The (100) surface of Mn2Pd3Au6 (space group C2/m) (8.6 Å film) was studied in PBEsol, where its mean NN distance equals 2.740 Å, its separation of the film's two opposite outermost atomic planes equals 8.106 Å and its shortest interatomic distance d_min equals 2.689 Å. The (110) surface of MoPd2 (space group Cmcm, orthorhombic) (8.3 Å thick layer) was studied in LDA (remark: doubtful: it includes the strain energy of another functional's geometry), where its E_surf equals 3.10 J/m2. Within HSEsol, an As dopant on a Li site (As_Li) in ferroelectric LiTaO3 (substituted fraction x = 1/8) is found to have a calculated largest gap near E_F of 2.258 eV and a calculated ε(lowest unoccupied) − ε(highest occupied) of 1.840 eV. Experiment gives undoped LiTaO3 (near-stoichiometric ferroelectric LiTaO3, R3c) an optical gap of 4.7 eV (UV-visible-NIR absorption). A neutral Y vacancy in YIn3Te4 (space group R-3m) (32-atom cell, from the pure elements) was studied in MACE-MPA-0 (machine-learned potential), where its formation energy E_f equals 3.96 eV. The (001) surface of Pd6Cu2Ge (space group C2/m) (15.4 Å film) was studied in r²SCAN+SOC, where its E_surf equals 1.85 J/m2. The (101) surface of Mg4La3 (space group I4/mmm, tetragonal) (10.3 Å thick layer) was studied in MACE-MPA-0 (machine-learned potential), where its E_surf equals 0.72 J/m2. The (001) surface of MgRhZn (space group I4/mmm) (20.4 Å film) was studied in r²SCAN, where its workfunction equals 3.81 eV. Within v2-sregTM, a Zr dopant on a Sn site (Zr_Sn) in δ-AuSn (space group P6_3/mmc, hexagonal) (substituted fraction x = 1/16) is found to have a density of states within about 0.4 eV of the Fermi energy of 0.425 states/eV per atom. Within HISS, Sr2PtPd3 (space group R-3m) is found to have a density of states within about 0.4 eV of the Fermi energy of 0.247 states/eV per atom. Mn2AlB2 MAB phase was studied in PBEsol+SOC, where its total magnetic moment per atom equals 0.14 μ_B/atom. A neutral C antisite on the Si site (C_Si) (next to 1 C) in Si3CGe2 (space group C222_1, orthorhombic) (24-atom supercell, referenced to the pure elements) was studied in r²SCAN, where its formation energy E_f equals 2.61 eV. Within PBEsol+DMFT, TaTiCo6 (space group Cmmm, orthorhombic) is found to have a long-time d-shell moment in the paramagnet (maximum over sites) of 0.435 μB and a mass enhancement factor of 1.657.